TiNiAl2 (space group I4/mmm), (100) surface, 4.3 Å film; PBE; surface energy 1.37 J/m2
L12 PdAu3 (space group Pm-3m, cubic); PBEsol; density of states within about 0.4 eV of the Fermi level 0.372 states/eV per atom; energy of mixing from Pd and Au in the Fm-3m structure -76.03 meV/atom
trigonal LiGaS2(10-10) surface (space group P-3m1, trigonal), slab thickness = 18.3 Å; HSE06@PBE; calculated smallest direct gap 2.373 eV; vs measured: LiGaS2 (Pna21): optical gap 4.02 eV (at 80 K, from a Tauc plot of absorption, on a single crystal)
WMoSi4 (space group Cmme), (110) surface, 3.9 Å film; rev-vdW-DF2; density of states within about 0.2 eV of the Fermi level 0.623 states/eV per atom
6H-ZnS(10-10) surface, slab thickness = 11.1 Å; PBE; ionization energy 5.15 eV; vs measured: ZnS (phase not stated): ionisation energy 7.6 eV
orthorhombic Pb3SSeTe(010) surface (space group Imm2, orthorhombic), slab thickness = 12.6 Å; PET-OMat-S (machine-learned potential); surface energy 0.07 J/m2
rhombohedral ScSbSeTe2 (space group R3m, rhombohedral), neutral Se vacancy (V_Se), 35 atoms per supercell, pure elements as reference; LDA (remark: doubtful: it includes the strain energy of another functional's geometry); defect formation energy 4.16 eV
Cs2PdC2 (space group P-3m1), (11-20) surface, 5.8 Å film; HSE06; calculated band gap 1.24 eV
trigonal HfSnO4 (space group P-3m1, trigonal), Cl-on-O substitution (Cl_O) (next to 3 Sn), substituted fraction x = 1/16; r²SCAN+rVV10 (remark: doubtful: it includes the strain energy of another functional's geometry); substitution energy 2.68 eV
Ti, (0001)-oriented film, approximately 14 Å thick, with Ag on the outermost Ti sites; PBEsol; work function 3.92 eV
1T-HfS2, ultrathin sheet, 3-layer-thick film; optB88-vdW; calculated smallest direct gap 2.010 eV
cubic W6CoIr (space group Pm-3, cubic); PET-OMat-S (machine-learned potential); shear modulus (Hill average) 113.2 GPa; Young's modulus (Hill average) 299.2 GPa; elastic constant C11 523.2 GPa; elastic constant C12 157.8 GPa; elastic constant C44 81.31 GPa; highest zone-centre vibration of the computed cell 256.9 cm⁻¹
orthorhombic NbNi3(100) surface (space group Pmmn, orthorhombic), slab thickness = 6.3 Å; PBEsol; work function 4.80 eV
As2Sb2Br3Cl3I6, sheet; SevenNet-l3i5 (machine-learned potential); energy of mixing from AsSbCl3I3 and AsSbBr3I3 as such sheets 0.473 meV/atom
rhombohedral Cd2SeTe (space group R3m, rhombohedral), neutral Cd vacancy (V_Cd) (next to 1 Se and 3 Te), 28 atoms per supercell, pure elements as reference; AM05 (remark: doubtful: it includes the strain energy of another functional's geometry); defect formation energy 2.58 eV
monoclinic MgZnCl4 (space group C2/m, monoclinic); PBE+D3(BJ); volume 21.6 Å³/atom
rhombohedral BeGeAs2 (space group R3m, rhombohedral), Te-on-As substitution (Te_As) (next to 1 Be and 3 Ge), substituted fraction x = 1/14; LDA; density of states within about 0.4 eV of the Fermi level 0.123 states/eV per atom
tetragonal RhO2(001) surface (space group P42/mnm, tetragonal), slab thickness = 4.7 Å; PBEsol; work function 5.42 eV
rutile TiO2(100) surface (space group P42/mnm, tetragonal), slab thickness = 9.2 Å; r2SCAN; electron affinity 5.31 eV; vs measured: TiO2 (rutile, P42/mnm): electron affinity 3.9 eV (approximate)
chalcopyrite ZnSnP2 (space group I-42d), (110) surface, 4.0 Å film; HSE06@PBE; ionization energy 5.83 eV; vs measured: ZnSnP2 (I-42d): ionisation energy 5.2 eV
rhombohedral LaSc2RuO6 (space group R3, rhombohedral), P-on-O substitution (P_O) (3-fold site), substituted fraction x = 1/24; PBEsol; substitution energy 4.20 eV
cubic In4As3P (space group P-43m, cubic); PBE; density 5.147 g/cm³; mean distance to the nearest neighbour 2.633 Å; lattice constant a 6.133 Å; mean distance from P to its 4 nearest neighbours 2.610 Å; mean distance from As to its 4 nearest neighbours 2.671 Å
Sb2S3 (space group Pnma), sheet, 2 layers; HSE06; ionization energy 5.75 eV
rock-salt VC, Sc-on-vanadium substitution (Sc_V), substituted fraction x = 1/16; PBEsol; density of states within about 0.4 eV of the Fermi level 0.534 states/eV per atom
cubic In4SbAs3 (space group P-43m, cubic); PBE; density 5.341 g/cm³; mean distance to the nearest neighbour 2.716 Å; lattice constant a 6.304 Å; mean distance from Sb to its 4 nearest neighbours 2.817 Å; mean distance from As to its 4 nearest neighbours 2.702 Å
trigonal TiSnS4 (space group P-3m1, trigonal), neutral S vacancy (V_S) (next to 3 Ti), (0001)-oriented, in-plane biaxial strain of -1.2%, supercell size 24 atoms; LDA (remark: doubtful: the moment doesn't fit the electron count, so bands are partly filled on this k-mesh); net spin moment of the cell 1.099 μB; largest spin moment on one atom 0.387 μB
M'-YTaO4 (space group P2/c); PBEsol; volume 12.1 Å³/atom; vs measured: volume 12.22 Å³/atom (diffraction)
InAlSTe2, sheet; PBE; lattice constant a 3.914 Å; mean distance to the nearest neighbour 2.725 Å; height between the outermost atoms 6.719 Å; mean distance from In to its 6 nearest neighbours 2.961 Å
K2NaGaP2 (space group C2/c), neutral Na vacancy, 24-atom cell; PBE; largest spin moment on one atom 0.097 μB
WMo3S8 (space group Imm2), neutral Mo vacancy (site 2 of 2), 24-atom cell, from the pure elements; PET-OMat-S+D3(BJ) (machine-learned potential); defect formation energy 6.58 eV
LiPbOI (space group C2/m), neutral I interstitial, 24-atom cell; PBE; net spin moment of the cell 1 μB; largest spin moment on one atom 0.236 μB
Sc4AlN5 (space group I4/mmm), (110) surface, 8.8 Å film; r2SCAN; ionization energy 3.67 eV